Simulation summary

Measurements on PbO (Pbcm) find a band gap of 2.7 eV (at an unstated temperature). hybrid DFT (HSE06) gives massicot (lead(II) oxide) a computed E_g of 2.96 eV.

hybrid DFT (HSE06) predicts that F₁₈Ge₂NNaOTi₂ in P1 has a computed E_g of 4.95 eV.

DD-RSH-CAM with spin-orbit coupling predicts that Be₂N₆Si₃Zn in C2 has a computed E_g of 5.62 eV.

r2SCAN+rVV10 gives FeMgMnS₃ in P4/nmm a computed E_g of 0.00 eV.

DFT (r2SCAN) predicts that Ni2BeSi in P21 has a computed E_g of 0.00 eV.

Experiment gives SbAs (R3m) a band gap of 0 eV (metallic, no gap). hybrid DFT (HSE06) predicts that antimony arsenide in P2₁3 has a computed E_g of 1.15 eV.

DFT (r2SCAN) gives Cr2ZnGe in P213 a computed E_g of 0.00 eV.

r2SCAN+rVV10 gives AlInSe₂ in C2/c a computed E_g of 0.35 eV.

DFT (r2SCAN) gives LaN₅W₄ in P4/mmm a computed E_g of 0.00 eV.

hybrid DFT (HSE06) gives O₄RuTi in I4₁md a computed E_g of 1.45 eV.

hybrid DFT (HSE06) predicts that Fr5BiH2 in Ibam has a computed E_g of 0.84 eV.

DD-r2SCANH with spin-orbit coupling gives LiTlBr4 in P21/c a computed E_g of 3.49 eV.

r2SCAN+rVV10 predicts that CrNbRuSe₆ in C2/m has a computed E_g of 0.00 eV.

DFT (r2SCAN) gives Ga₂NbO₅ in Pna2₁ a computed E_g of 2.73 eV.

r2SCAN+rVV10 gives AsFeSn in P-3m1 a computed E_g of 0.00 eV.

In experiments on As3La4 (I-43d), the band gap is 0 eV (anti-Th3P4 type, a metal, no gap). DFT (r2SCAN) predicts that As₃La₄ in I-43d has a computed E_g of 0.00 eV.